First-principles data

| formula | space group | system | experiment | method | calculated direct band gap [eV] |
|---|---|---|---|---|---|
| Ge3 Hf1 O8 | Immm | - | - | HSE06@PBE | 3.377 |
| cubic CsPbBr3 | - | +2.4% uniaxial strain along [110] | - | HSE06@PBE | 2.336 |
| wurtzite InP | - | - | InP (P63mc): band gap = 1.42 eV (nanostructure, 300 K, photoluminescence) | PBEsol+D3(BJ) | 0.796 |
| ordered Ga0.2Al0.8As | Imm2 | - | - | PBE+D3(BJ) | 1.488 |
| I6 Na2 Pt1 | Fm-3m | - | - | rSCAN | 0.530 |
| cubic BAs | F-43m | - | smallest direct gap = 4.12 eV (zinc blende, 300 K, spectroscopic ellipsometry) | hybrid DFT (HSE06) | 4.147 |
| Ca3 Se1 Si1 | P3m1 | - | - | hybrid DFT (HSE06) | 1.481 |
| Ge3N4 | I-43d | -1.5% biaxial strain in the (110) plane | - | DFT (PBE) | 1.804 |
| SnSi7Ge8 | P-4m2 | - | - | DFT (PBE) | 0.350 |
| Ga2 In1 N3 | Cm | - | - | DFT (PBE) | 0.598 |
| GeSi3O8 | C2/m | - | - | DFT (PBE) | 3.266 |
| Cd1 Hg1 Se2 Te2 Zn2 | Cmm2 | - | - | HSE06@PBE | 0.911 |
| Na3Li3Sb2 | P3m1 | - | - | HSE06@PBE | 1.509 |
| hexagonal La2O3 | - | -3% biaxial strain in the (0001) plane | La2O3 (C-form, Ia-3): optical gap = 5.6 eV (film, onset of strong absorption, UV absorption edge) | DFT (PBE) | 3.923 |
| ordered W0.5Mo0.5Te2 | - | 2D sheet, +2.4% biaxial strain in its plane | - | WC | 0.880 |
| Hf1 O6 Sr2 Zr1 | I4/m | - | - | GLLB-SC | 6.926 |